r2SCAN gives MgSeO₄ (space group #63) a total magnetic moment per atom of 0.00 μB per atom. r2SCAN+rVV10 gives TlTcO4 (space group P21/c) a highest value of the Brillouin figure n⁷p²/(ρv) of 1675.8 10⁻⁹ m² s/kg, a pressure dependence of the mean index of refraction d⟨n⟩/dP of 52.38 10⁻³ per GPa, a stress-optical constant C_max of 44.81 per TPa and a maximum M2 (longitudinal acoustic mode) of 148.3 10⁻¹⁵ s³/kg. r2SCAN gives CoMg₂H₅ (space group #107) an atomic volume of 8.0 Å3/atom. r2SCAN, of the electrons alone, at long wavelengths gives Au₂SrO₄ (space group #88) a refr. index of 2.417 and a birefringence of 0.350. r2SCAN, of the electrons alone, at long wavelengths gives Na₂KPO₄ (space group #121) a birefringence of 0.012 and a refr. index of 1.520. r2SCAN+rVV10 predicts that WTiO₂F₆ (space group #38) has a total magnetic moment per atom of 0.00 μB per atom. r2SCAN+rVV10 predicts that Y₃Se₂I₂ (space group #166) has an atomic volume of 28.9 Å3/atom. r2SCAN gives ZnCaSb (space group #194) a total magnetic moment per atom of 0.00 μB per atom. an independent-particle absorption spectrum (r2SCAN+rVV10, shifted to HSE06's gap) predicts that ZnBa₂N₂ (space group #139) has a birefringence at 589 nm of 0.399, a real refractive index (589 nm) of 2.76 and a computed offset of the absorption edge above Eg of 0.28 eV. r2SCAN gives WTa₂H₂ (space group #44) a calculated density of 16.01 g/cc and a density of states at the Fermi energy of 0.241 per eV per atom. r2SCAN+rVV10 predicts that CsAuS2 (space group P4/mbm) has a calculated density of 5.75 g/cc, an energy relative to competing phases of -11 meV/atom and a cohesive energy Ec of 3.40 eV atom⁻¹. r2SCAN+rVV10 gives MoTaS₄ (space group #156) a calculated density of 5.95 g/cc, an energy relative to competing phases of 40 meV/atom, a cohesive energy Ec of 5.47 eV atom⁻¹ and a density of states at the Fermi energy of 0.20 per eV per atom. r2SCAN+rVV10, averaged at 300 K gives InBi₂S₄Cl (space group #12) a direction-averaged hole mass of 2.00 m_0. r2SCAN+rVV10 predicts that triclinic NbS₃ has a formation energy of -0.95 eV atom⁻¹. r2SCAN gives MgH₂ (space group #164) a computed minimum direct energy gap of 5.38 eV. Measurements on PdSb2 (Pa-3) find a band gap of 0 eV (a metal, no gap). PBEsol gives PdSb2 (space group Fm-3m) a computed band gap Eg of 0.00 eV. HSE06 gives K₂ClF₆H (space group #2) a computed minimum direct energy gap of 6.12 eV and a calculated density of 2.15 g/cc. As measured, GeTe (Fm-3m) has a volume of 26.81 Å³/atom (diffraction). r2SCAN+D4 predicts that cubic GeTe (space group #225) has an atomic volume of 26.1 Å3/atom. the learned potential PET-MAD, at its own relaxed structure and not DFT's gives SnPdCa (space group #216) an equilibrium volume predicted by a machine-learned interatomic potential of 25.03 Å3/atom, a MLFF-predicted E_form after MLFF relaxation of -0.683 eV atom⁻¹ and a MLIP energy above competing phases (MLIP-relaxed structures) of 160 meV/atom. r2SCAN gives a (0 0 1) slab of Rh₂PrSi₂ (space group #139) (a different cut) a surface energy of 1.54 J/m². HSE06 predicts that CsGeF₃ (space group #160) has a computed band gap Eg of 5.18 eV. HSE06 gives IrSrH₇ (space group #11) a computed band gap Eg of 3.85 eV. r2SCAN gives GaMgCa (space group #189) a total magnetic moment per atom of 0.00 μB per atom. r2SCAN, of the electrons alone, at long wavelengths gives AuRbTe (space group #51) a birefringence of 0.978.